{"compound": "triclinic Cd2Zn2MgTe5", "space_group": "P1, No. 1", "method": "PBEsol", "volume [Å³/atom]": 31}
{"compound": "tetragonal CuAg2Mo", "space_group": "I4/mmm, No. 139", "method": "MACE-MPA-0 (machine-learned potential)", "volume [Å³/atom]": 16}
{"compound": "tetragonal Mg2NaRbSb2", "space_group": "P4mm, No. 99", "method": "TPSS", "remark": "doubtful", "hole mass (harmonic mean over directions) [m_e]": 0.518}
{"compound": "BaAu2Ga", "space_group": "R-3m", "system": "on the lattice of BaCu2Ga", "method": "HSE06", "calculated band gap [eV]": 0.0}
{"compound": "tetragonal Zn3Au4Sc", "space_group": "P4/mmm, No. 123", "method": "N12", "density of states within about 0.2 eV of the Fermi level [states/eV per atom]": 0.354}
{"compound": "tetragonal Hg5SSe4", "space_group": "I4/mmm, No. 139", "method": "PBEsol", "bulk modulus [GPa]": 73}
{"compound": "TaMoN", "space_group": "P4/nmm", "experiment": "volume 12.34 Å³/atom (diffraction)", "method": "SG4", "volume [Å³/atom]": 12}
{"compound": "trigonal TiHf2Te6", "space_group": "P-3m1, No. 164", "method": "rev-vdW-DF2", "lowest optical phonon at the zone centre (negative if imaginary) [cm⁻¹]": 24.13}
{"compound": "scheelite HfGeO4", "method": "PBEsol", "static dielectric constant": 18}
{"compound": "orthorhombic RuMo", "space_group": "Pmma, No. 51", "method": "LDA (VWN)", "density of states within about 0.2 eV of the Fermi level [states/eV per atom]": 1.175, "mean Fermi velocity [10⁵ m/s]": 3.738}
{"compound": "alpha-WCl6", "system": "P = 4 GPa", "method": "r²SCAN+D3(BJ)", "lowest optical phonon at the zone centre (negative if imaginary) [cm⁻¹]": 106.7}
{"compound": "trigonal Mg2Cd2STe3", "space_group": "P3m1, No. 156", "method": "HSE06", "calculated band gap [eV]": 1.9}
{"compound": "rhombohedral GaIn3YN5", "space_group": "R3m, No. 160", "system": "lattice parameters set to ScIn3GaN5 values", "method": "HSE06", "calculated smallest direct gap [eV]": 1.431}
{"compound": "RuCo2Ag", "space_group": "P3m1", "method": "r2SCAN", "lattice constant a [Å]": 2.650, "lattice constant c [Å]": 8.702, "density [g/cm³]": 10.25, "mean distance to the nearest neighbour [Å]": 2.502, "shortest distance from Ru to its first shell of neighbours [Å]": 2.542, "longest distance from Ru to its first shell of neighbours [Å]": 2.923}
{"compound": "hexagonal Ga2NiZr6", "space_group": "P-62m, No. 189", "method": "PBEsol", "volume [Å³/atom]": 19}
{"compound": "orthorhombic WScN3", "space_group": "Pmc21, No. 26", "method": "r2SCAN", "density [g/cm³]": 7.563, "mean distance to the nearest neighbour [Å]": 1.910, "lattice constant a [Å]": 3.472, "lattice constant b [Å]": 5.811, "lattice constant c [Å]": 5.894, "mean distance from the Sc site to its 8 nearest neighbours [Å]": 2.395}
{"compound": "triclinic Ag2BeGeTe3Se", "space_group": "P1, No. 1", "method": "PET-OMAD-S (machine-learned potential)", "remark": "without LO-TO splitting", "highest zone-center phonon frequency [cm-1]": 464}
{"compound": "orthorhombic Mn2La2O3Te2", "space_group": "Immm, No. 71", "method": "PET-OMat-S (machine-learned potential)", "volume [Å³/atom]": 21}
{"compound": "orthorhombic Al6RhNi3", "space_group": "Amm2, No. 38", "method": "r2SCAN", "formation energy [eV/atom]": -0.6}
{"compound": "monoclinic InLa2SbTe6", "space_group": "Cm, No. 8", "method": "r2SCAN", "remark": "doubtful", "mean electron effective mass [m_e]": 0.45}
{"compound": "K2NaH3F6", "space_group": "C2/m", "method": "LDA", "volume [Å³/atom]": 14}
{"compound": "rhombohedral SnPb4S4Se", "space_group": "R-3m, No. 166", "method": "r2SCAN", "lattice constant a [Å]": 4.231, "lattice constant c [Å]": 51.82, "density [g/cm³]": 7.162, "mean distance to the nearest neighbour [Å]": 2.978, "shortest distance from Se to its first shell of neighbours [Å]": 3.063, "longest distance from Se to its first shell of neighbours [Å]": 3.063}
{"compound": "tetragonal Mg2SeTe", "space_group": "I-42d, No. 122", "system": "ε_biax = +2.4% in the (001) plane", "method": "PBE0-1/3+SOC", "calculated smallest direct gap [eV]": 4.080}
{"compound": "tetragonal InAuCu2", "space_group": "P4/mmm, No. 123", "method": "PET-OMat-S (machine-learned potential)", "shear modulus (Hill average) [GPa]": 29.47, "Young's modulus (Hill average) [GPa]": 81.06, "elastic constant C11 [GPa]": 148.1, "elastic constant C12 [GPa]": 86.80, "elastic constant C13 [GPa]": 99.31, "elastic constant C33 [GPa]": 115.2}
{"compound": "cubic BaF2", "space_group": "Fm-3m", "system": "started as C2/m", "method": "PBEsol", "energy relative to the fluorite structure [meV/atom]": 0.000}
{"compound": "orthorhombic AgPdSc", "space_group": "Cmcm, No. 63", "system": "+1.5% [010]/[100] shear strain", "method": "PET-MAD-S 1.6 (machine-learned potential)", "lowest optical phonon at the zone centre (negative if imaginary) [cm⁻¹]": 59.46}
{"compound": "CaVZnF6", "space_group": "P312", "method": "ωB97X", "largest spin moment on one atom [μB]": 2.698}
{"compound": "orthorhombic Sn4Ni", "space_group": "Fmmm, No. 69", "method": "rev-vdW-DF2", "density of states within about 0.4 eV of the Fermi level [states/eV per atom]": 0.486}
{"compound": "monoclinic Bi2Ag2RbNa3", "space_group": "Pm, No. 6", "method": "LC-ωPBE", "calculated smallest direct gap [eV]": 4.739, "shear modulus (Hill average) [GPa]": 10.06, "Young's modulus (Hill average) [GPa]": 26.30, "Poisson's ratio (Hill average)": 0.308, "longitudinal speed of sound in a polycrystal [km/s]": 2.591, "transverse speed of sound in a polycrystal [km/s]": 1.365}
{"compound": "CsK2BiO4", "space_group": "I-42m", "system": "at 5 GPa", "method": "r2SCAN", "lattice constant a [Å]": 6.511, "lattice constant c [Å]": 7.487, "density [g/cm³]": 5.065, "mean distance to the nearest neighbour [Å]": 2.259, "mean distance from the Bi site to its 4 nearest neighbours [Å]": 1.991}
{"compound": "ZnGdPtGe2", "space_group": "I-4m2", "method": "r2SCAN", "net magnetic moment [μB/atom]": 1.4}
{"compound": "cubic CuPd2Zn", "space_group": "Fm-3m, No. 225", "method": "MACE-MPA-0 (machine-learned potential)", "lowest optical phonon at the zone centre (negative if imaginary) [cm⁻¹]": 137.9}